Simulation summary

| formula | symmetry | case | functional | remark | result | experimental value |
|---|---|---|---|---|---|---|
| indium(III) arsenide | - | (110) film, about 9 Å thick | LDA | - | conduction band minimum below the vacuum level 4.3 eV | - |
| orthorhombic germanium monosulfide | #62 | - | LDA | doubtful | mh* (harmonic average over directions) 0.475 m_0 | hole mass 1.59 m_e (orthorhombic layered, along b, 77 K, ARPES) |